Calculated properties

According to r2SCAN, LaLuAl2O6 (space group P4/mmm) has a volume of 10.3 A^3/atom. At the HSE06 level, MgLaAu2Zn2 (space group C2/m) shows a volume of 20.8 A^3/atom. At the r2SCAN level, RuNiAl2 (space group P4/mmm) ((100) in-plane biaxial strain of +2%) shows a volume of 12.8 A^3/atom. At the HSE06 level, Ba2CuAgSb2 (space group P-6m2) (+2% uniaxial deformation along [11-20]) shows a volume of 31.1 A^3/atom. According to r2SCAN, Ba3Sr2CaPd3Ag3 (space group C2) ((100) in-plane biaxial strain of -1%) has a volume of 30.2 A^3/atom. According to PBEsol, Y3C2 (space group R-3m) ((11-20) in-plane biaxial strain of -1.6%) has a volume of 20.1 A^3/atom. According to PBEsol, Zn3Mg3Se2Te4 (space group Cm) has a volume of 28.4 A^3/atom. According to r2SCAN, In3GaS4Te2 (space group Cm) has a volume of 29.7 A^3/atom. According to r2SCAN, Ag7Zn3 (space group C2/m) ((001) in-plane biaxial strain of -2%) has a volume of 16.1 A^3/atom. According to HSE06, ordered Zr0.75Ti0.25O2 (space group P-43m) (7.5 GPa) has a volume of 10.5 A^3/atom. According to MACE-MPA-0+D3(BJ) (machine-learned potential), ordered Sn0.25Si0.75O2 (space group C2) ((001) in-plane biaxial strain of +4.5%) has a volume of 16.5 A^3/atom. According to r2SCAN+rVV10, CaMn2NbO6 (space group P1) has a volume of 11.7 A^3/atom. At the PBEsol level, BaAl2NbO6 (space group I-42m) shows a volume of 10.5 A^3/atom. At the PBEsol+D3(BJ) level, half-Heusler MgCuSb (space group F-43m) shows a volume of 18.6 A^3/atom. In experiments on it, the volume is 19.55 Å³/atom (diffraction). According to GAM, beta-Mn2V2O7 (space group C2/m) (-2.4% biaxial strain in the (001) plane) has a volume of 13.2 A^3/atom. Experiment gives unstrained Mn2V2O7 (C2/m) a volume of 12.85 Å³/atom (diffraction). According to PBEsol, AuInTeSe (space group P4mm) has a volume of 23.8 A^3/atom.